[hybrid DFT (HSE06)] Ga₄N₆ScY (#12): density = 6.457 g/cm^3, mean nearest-neighbour (NN) spacing = 2.102 angstrom, a = 5.474 angstrom, b lattice parameter = 9.167 angstrom, cell length c = 5.468 angstrom, ∠(a, c) of the conventional cell = 111.4 degrees
[DFT (r2SCAN)] Ni₃PtSi₈ (#221): density = 5.982 g/cm^3, mean nearest-neighbour (NN) spacing = 2.359 angstrom, a = 5.489 angstrom, mean separation ⟨d⟩ between nickel and its 8 closest neighbors = 2.349 angstrom, mean separation ⟨d⟩ between platinum and its 8 closest neighbors = 2.465 angstrom
[DFT (r2SCAN)] Pt₇Zn₂ (#162): density = 18.58 g/cm^3, mean nearest-neighbour (NN) spacing = 2.697 angstrom, a = 4.792 angstrom, cell length c = 6.726 angstrom, mean separation ⟨d⟩ between zinc and its 12 closest neighbors = 2.731 angstrom
[DFT (r2SCAN)] RuSc₆Te₂ (#189): density = 5.205 g/cm^3, mean nearest-neighbour (NN) spacing = 2.854 angstrom, a = 7.743 angstrom, cell length c = 3.847 angstrom, mean separation ⟨d⟩ between tellurium and its 9 closest neighbors = 3.057 angstrom; vs experimental value: a = 7.689, c = 3.835 Å (polycrystal, 1.5 K, neutron diffraction)
[DFT (r2SCAN)] Br₄HgInPbTl (#8): density = 6.383 g/cm^3, mean nearest-neighbour (NN) spacing = 3.099 angstrom, a = 13.74 angstrom, b lattice parameter = 4.519 angstrom, cell length c = 9.493 angstrom, ∠(a, c) of the conventional cell = 112.5 degrees
[hybrid DFT (HSE06)] GeHf₂Ni₄Si₃Ti₂ (#8): density = 7.773 g/cm^3, mean nearest-neighbour (NN) spacing = 2.404 angstrom, a = 13.28 angstrom, b lattice parameter = 3.991 angstrom, cell length c = 6.911 angstrom, ∠(a, c) of the conventional cell = 99.99 degrees
[DFT-PBEsol] Cs₂LiNaSeTe (#24): density = 4.111 g/cm^3, mean nearest-neighbour (NN) spacing = 3.152 angstrom, a = 7.055 angstrom, b lattice parameter = 7.093 angstrom, cell length c = 16.22 angstrom, mean separation ⟨d⟩ between tellurium and its 4 closest neighbors = 3.016 angstrom
[DFT (r2SCAN)] Hf₄MoSi₄Ti (#83): density = 9.594 g/cm^3, mean nearest-neighbour (NN) spacing = 2.553 angstrom, a = 6.719 angstrom, cell length c = 3.719 angstrom, mean separation ⟨d⟩ between hafnium and its 4 closest neighbors = 2.705 angstrom, mean separation ⟨d⟩ between titanium and its 4 closest neighbors = 2.635 angstrom
[hybrid DFT (HSE06)] Al₂AsGa₃P₃Sb (#5): density = 4.082 g/cm^3, mean nearest-neighbour (NN) spacing = 2.415 angstrom, a = 5.643 angstrom, b lattice parameter = 28.25 angstrom, cell length c = 5.643 angstrom, ∠(a, c) of the conventional cell = 90.03 degrees
[DFT (r2SCAN)] Ca₄Cd₃CuO₈ (#139): density = 5.212 g/cm^3, mean nearest-neighbour (NN) spacing = 2.170 angstrom, a = 8.352 angstrom, cell length c = 6.295 angstrom, mean separation ⟨d⟩ between copper and its 4 closest neighbors = 1.954 angstrom, mean separation ⟨d⟩ between cadmium and its 4 closest neighbors = 2.133 angstrom
[r2SCAN+D3(BJ)] AlInSc₂Se₆ (#8): density = 4.778 g/cm^3, mean nearest-neighbour (NN) spacing = 2.580 angstrom, a = 19.10 angstrom, b lattice parameter = 3.783 angstrom, cell length c = 6.785 angstrom, ∠(a, c) of the conventional cell = 90.03 degrees
[DFT (r2SCAN)] GaGe₂Ni₈SiSr₄ (#6): density = 5.825 g/cm^3, mean nearest-neighbour (NN) spacing = 2.507 angstrom, a = 5.680 angstrom, b lattice parameter = 6.571 angstrom, cell length c = 8.120 angstrom, ∠(a, c) of the conventional cell = 90.02 degrees
[DFT-PBEsol] Ge₄SSn₂Te₅ (#6): density = 6.091 g/cm^3, mean nearest-neighbour (NN) spacing = 2.699 angstrom, a = 6.265 angstrom, b lattice parameter = 4.070 angstrom, cell length c = 12.91 angstrom, ∠(a, c) of the conventional cell = 97.10 degrees
[DFT-PBEsol] CrO₆Pb₂Re (#225) (remark: doubtful): density = 10.39 g/cm^3, mean nearest-neighbour (NN) spacing = 2.114 angstrom, a = 7.823 angstrom, mean separation ⟨d⟩ between lead and its 12 closest neighbors = 2.766 angstrom
[DFT (r2SCAN)] Cd₂S₅Se₃Te₂Zn₈ (#5): density = 4.997 g/cm^3, mean nearest-neighbour (NN) spacing = 2.422 angstrom, a = 5.704 angstrom, b lattice parameter = 28.61 angstrom, cell length c = 5.704 angstrom, ∠(a, c) of the conventional cell = 90.53 degrees
[DFT (r2SCAN)] high-pressure δ-O₅V₂: density = 4.236 g/cm^3, mean nearest-neighbour (NN) spacing = 1.701 angstrom, a = 11.88 angstrom, b lattice parameter = 4.649 angstrom, cell length c = 5.318 angstrom, ∠(a, c) of the conventional cell = 103.8 degrees; vs experimental value: a = 11.972, b = 4.702, c = 5.325 Å (powder, X-ray diffraction, on the paper's own axes); O5V2 (Pmmn): density 3.357 g/cm³
[DFT (r2SCAN)] Cu₈Li₅Zn (#12): density = 5.982 g/cm^3, mean nearest-neighbour (NN) spacing = 2.496 angstrom, a = 4.531 angstrom, b lattice parameter = 17.82 angstrom, cell length c = 4.533 angstrom, ∠(a, c) of the conventional cell = 112.6 degrees
[DFT (r2SCAN)] Ta5Nb3Co8 (Cm): density = 12.17 g/cm^3, mean nearest-neighbour (NN) spacing = 2.526 angstrom, a = 9.965 angstrom, b lattice parameter = 7.864 angstrom, cell length c = 6.567 angstrom, ∠(a, c) of the conventional cell = 118.7 degrees
[DFT (r2SCAN)] CaRb₂Sn (#63): density = 2.626 g/cm^3, mean nearest-neighbour (NN) spacing = 3.519 angstrom, a = 11.74 angstrom, b lattice parameter = 9.520 angstrom, cell length c = 7.463 angstrom, mean separation ⟨d⟩ between calcium and its 2 closest neighbors = 3.100 angstrom
[DFT-PBEsol] Al₇CoCu₂Ni₃Pt (#38): density = 7.138 g/cm^3, mean nearest-neighbour (NN) spacing = 2.486 angstrom, a = 2.939 angstrom, b lattice parameter = 4.103 angstrom, cell length c = 28.79 angstrom, mean separation ⟨d⟩ between cobalt and its 8 closest neighbors = 2.479 angstrom
[hybrid DFT (HSE06)] AlAsIn₄P₃Sb (#8): density = 4.823 g/cm^3, mean nearest-neighbour (NN) spacing = 2.532 angstrom, a = 22.00 angstrom, b lattice parameter = 4.214 angstrom, cell length c = 5.982 angstrom, ∠(a, c) of the conventional cell = 105.6 degrees
[DFT (r2SCAN)] Sc₃SiTe₅Y₂ (#12): density = 5.149 g/cm^3, mean nearest-neighbour (NN) spacing = 2.853 angstrom, a = 13.27 angstrom, b lattice parameter = 5.958 angstrom, cell length c = 8.443 angstrom, ∠(a, c) of the conventional cell = 109.0 degrees
[DFT-PBEsol] Cd2Hg2Zn4SeS7 (Pm): density = 5.499 g/cm^3, mean nearest-neighbour (NN) spacing = 2.379 angstrom, a = 6.890 angstrom, b lattice parameter = 3.978 angstrom, cell length c = 13.32 angstrom, ∠(a, c) of the conventional cell = 99.95 degrees
[DFT (r2SCAN)] SSe₃Zr₆ (#38): density = 6.249 g/cm^3, mean nearest-neighbour (NN) spacing = 2.717 angstrom, a = 5.102 angstrom, b lattice parameter = 5.105 angstrom, cell length c = 16.66 angstrom, mean separation ⟨d⟩ between selenium and its 5 closest neighbors = 2.758 angstrom